Ga3 Ti5 in P6_3/mcm, #193 | r2SCAN+rVV10 | volume 16.3 Å³/atom; vs expt.: volume 16.55 Å³/atom (diffraction)
B4 Bi2 Cu5 O14 in P-1, #2 | r²SCAN | density 5.58 g/cm³ | energy above competing phases 28 meV/atom | cohesive energy 5.14 eV/atom
Pu2 Sn1 in P6_3/mmc, #194 | r²SCAN | volume 27.7 Å³/atom
NaZnAs in P4/nmm | HSE06 | theoretical band gap 1.15 eV